Simulation summary

We ran OFR2 on TaTiIr6 (P-6m2, no. 187) and found that its mean density of states in a window of roughly ±0.2 eV centred on EF is 0.620 states/eV per atom.
When CaMgYTaO6 (F-43m) is calculated with rMS-RPBEl, the formation energy from the elements is -2.75 eV/atom.
Measurements on Ti (P63/mmc) find a longitudinal speed of sound of 6130 m/s, or 6.13 km/s (293 K), a transverse speed of sound of 3.12 km/s (commercially pure) and a Debye temperature of 420 K (compiled low-temperature limit). We ran GFN1-xTB (tight binding) on Ti (Fm-3m) and found that its polycrystalline longitudinal elastic wave velocity vl is 7.333 km/s, its transverse sound velocity vt of the polycrystalline aggregate is 3.745 km/s and its ΘD (elastic) is 473.5 K.
When Rb2MgHgF6 (Fm-3m, no. 225) is calculated with PET-MAD-S 1.6 (machine-learned potential), the atomic volume is 15.7 Å³/atom.
When Mn15Co (Cmmm, no. 65) (on the lattice of V15Co) is calculated with r²SCAN (remark: doubtful), the total magnetic moment per atom is 3.42 Bohr magnetons per atom.
We ran r²SCAN on Ag2Cu7 (P-31m, no. 162) (on the lattice of Ni2Cu7) and found that its average distance from each atom to its closest neighbor is 2.435 Å and its Ag-site bond length averaged over the 12 nearest neighbours is 2.536 Å.
When C6H12AgN2O8 (P-1, no. 2) (at 8 GPa) is calculated with rVV10, the atomic volume is 7.5 Å³/atom.
When V3Ta5 (P4/mmm) is calculated with r²SCAN, the mean density of states in a window of roughly ±0.2 eV centred on EF is 1.559 states/eV per atom.
As measured, UB12 (Fm-3m) has a volume of 8.01 Å³/atom (diffraction). When UB12 (Fm-3m, no. 225) is calculated with GGA-PBEsol, the atomic volume is 7.8 Å³/atom.
When CrMn2I6 (C2/m, no. 12) (+1% biaxial strain in the (001) plane, other dimensions held) is calculated with rev-vdW-DF2, the maximum local spin moment is 4.338 μ_B, the energy difference ΔE with respect to the unstrained lattice is 1.173 meV atom⁻¹ and the avg. in-plane stress (+ = tension) is 0.602 GPa.
We ran GGA-PBEsol on ScSeO (P-1) (remark: doubtful: the k-mesh, or the interpolation on it, may be too coarse) and found that its bulk modulus B0 is 37 GPa.
When Ir4Zn3In3 (P2/m, no. 10) is calculated with r²SCAN, the mean density of states in a window of roughly ±0.2 eV centred on EF is 0.395 states/eV per atom, the arithmetic mean of the Voigt and Reuss shear moduli is 45.45 GPa, the VRH-averaged elastic modulus E is 124.1 GPa, the Poisson's ratio (Voigt–Reuss–Hill average) is 0.366, the polycrystalline longitudinal elastic wave velocity vl is 4.169 km/s and the transverse sound velocity vt of the polycrystalline aggregate is 1.919 km/s.
We ran CHGNet 0.3.0 (machine-learned potential) on L12 UPb3 (remark: not the ground state) and found that its bulk modulus B0 is 61 GPa.
When CsNbS2 (P-6m2, no. 187) is calculated with MS2, the computed minimum direct energy gap is 1.103 eV.
We ran HSE06+D3 on CdI2-type SiS2 (P-3m1) (+4.5% shear strain between [0001] and [11-20]) and found that its average distance from each atom to its closest neighbor is 2.286 Å, its shortest bond length from S to its first coordination sphere is 2.286 Å and its longest S bond length in the first coordination shell is 2.290 Å.
When Sr2HfTiO6 (P4/mmm, no. 123) (at 10 GPa) is calculated with r²SCAN+D3(BJ)-ATM, the atomic volume is 12.3 Å³/atom.